{"formula": "LiAgK₂TeSe", "sg": "I2₁2₁2₁", "xc": "PET-MAD-S 1.6 (machine-learned potential)", "energy of formation [eV/atom]": -1.06}
{"formula": "L21 AlRu₂Nb", "case": "+0.5% uniaxial strain parallel to [111]", "xc": "AM05", "volume [Å³/atom]": 14.4, "measured": "unstrained AlRu2Nb (Fm-3m): volume = 14.43 Å³/atom (diffraction)"}